We ran PET-MAD-S 1.6 (machine-learned potential) on orthorhombic MoWO6 (#25) and found that its volume is 14.1 Å³ per atom.
When rock-salt zinc monoxide is calculated with r2SCAN+D3(BJ)-ATM (remark: without LO-TO splitting), the highest-frequency Γ mode without LO–TO splitting is 248 cm⁻¹. Measurements on ZnO (P63mc) find a highest zone-centre phonon of 552 cm⁻¹ (the silent B1 mode, at 10 K, by inelastic neutron scattering, on a single crystal).